Simulation summary

Within PET-OMAD-S (machine-learned potential), monoclinic NaBiV$_2$O$_7$ (C2) (remark: without LO-TO splitting) is found to have a highest optical phonon frequency at Γ of 899 cm^-1.

Measurements on unstrained SnS2 (P-3m1) find a highest zone-centre phonon of 339 cm⁻¹ (single crystal, room-temperature far-infrared reflectivity). berndtite (tin(IV) sulfide) (P$\bar{3}$m1) ((0001) plane strained biaxially by +2.4%, remaining dimensions unchanged) was studied in PBE+D3(BJ) (remark: without LO-TO splitting), where its highest optical phonon frequency at Γ equals 319 cm^-1.

A 2D slab of WMo$_3$S$_8$ (uniaxially strained by +3% along a shortest lattice vector) was studied in PBEsol, where its harmonic mean of the directional hole effective masses equals 2.809 m₀, its strain-induced change in total energy equals 9.668 meV/atom and its uniaxial stress (tension positive) equals 3.613 N/m.

monoclinic Sn$_2$Si$_3$ (Cm) (-1% biaxial strain parallel to (001)) was studied in PBEsol, where its atomic volume equals 24.9 Å3/atom.